First-principles data

HSE06 gives orthorhombic rhenium dioxide a theoretical least direct gap of 1.49 eV.

HSE06 predicts that NaTmMgCl6 (space group P-31c) (remark: 4f levels left out) has a theoretical least direct gap of 6.78 eV.

GW (G0W0 from r2SCAN) gives orthorhombic MoO$_3$ (molybdenum trioxide) (space group Cmcm, No. 63) a theoretical least direct gap of 1.87 eV, a quasiparticle weight at valence top of 0.70, a quasiparticle weight at conduction bottom of 0.76, a theoretical band gap with spin-orbit coupling of 1.03 eV and a theoretical least direct gap with spin-orbit coupling of 1.87 eV. In the lab, MoO3 (orthorhombic alpha-MoO3, Pnma) shows a smallest direct gap of 3.2 eV (nanostructure, diffuse reflectance spectroscopy) and a band gap of 3.2 eV.

r2SCAN gives cubic MgNbRuIn (space group F$\bar{4}$3m, No. 216) a theoretical least direct gap of 1.21 eV.

HSE06 predicts that trigonal CsAgTcCl$_6$ (space group P$\bar{3}$1c, No. 163) has a theoretical least direct gap of 2.62 eV.

HSE06 predicts that orthorhombic Ag$_2$AlF$_5$ (space group Cmcm, No. 63) has a theoretical least direct gap of 3.74 eV and a theoretical band gap with spin-orbit coupling of 3.65 eV.

HSE06 predicts that TlMgInBr6 (space group P312) has a theoretical least direct gap of 3.28 eV, a theoretical band gap with spin-orbit coupling of 3.09 eV and a theoretical least direct gap with spin-orbit coupling of 3.15 eV.

HSE06 predicts that BiRhTe (space group P213) has a theoretical least direct gap of 0.62 eV, a theoretical band gap with spin-orbit coupling of 0.28 eV and a theoretical least direct gap with spin-orbit coupling of 0.55 eV.